Mg7In5 in C2/m by r2SCAN meta-GGA → atomic volume 23 Å3/atom
strontium orthogermanate (Sr2GeO4) in I4/mmm by r2SCAN meta-GGA → atomic volume 13 Å3/atom
LuIn7Si8O28 in C2, no spin by r2SCANh → atomic volume 12 Å3/atom
C6H6ON2S2 in P21 by r2SCAN+rVV10 → atomic volume 11 Å3/atom [experiment: volume 11.79 Å³/atom (203 K, diffraction)]
CuMnInSe3 in Cm by r2SCAN+rVV10 → atomic volume 24 Å3/atom
cubic strontium molybdate(IV) by r2SCAN meta-GGA → atomic volume 13 Å3/atom
Cs2HfO3 in Cmcm by r2SCAN meta-GGA → atomic volume 22 Å3/atom
CaMn2F6 in P42/mnm by r2SCAN+U → atomic volume 14 Å3/atom
Ti3Se3S in P63/m by r2SCAN meta-GGA → atomic volume 21 Å3/atom
Gd2Mo2O7 in Fd-3m by r2SCAN meta-GGA → atomic volume 13 Å3/atom
scandium oxysulfide (Sc2O2S) in P63/mmc by r2SCAN+rVV10 → atomic volume 13 Å3/atom [experiment: volume 13.43 Å³/atom (diffraction)]
Ir24O47 in Amm2, no spin by r2SCAN meta-GGA → atomic volume 11 Å3/atom
chalcopyrite zinc tin phosphide by r2SCAN+rVV10 → atomic volume 22 Å3/atom
Sr4ZrN4 in P-1 by r2SCAN+rVV10 → atomic volume 20 Å3/atom
LaOSe in Cmce by HSE06 hybrid DFT → atomic volume 21 Å3/atom
ScTiO in P4/nmm by r2SCAN+rVV10 → atomic volume 13 Å3/atom